Simulation summary

| compound | symmetry | case | functional | volume [Å³/atom] | expt. |
|---|---|---|---|---|---|
| HgBe3S2Se2 | Cmm2 | - | r²SCAN | 18.5 | - |
| PbNb₂O₆ (lead metaniobate) | #12 | (001) in-plane biaxial strain of -3% | GGA-PBEsol | 14.2 | unstrained PbNb2O6 (R3m): volume = 13.62 Å³/atom (diffraction) |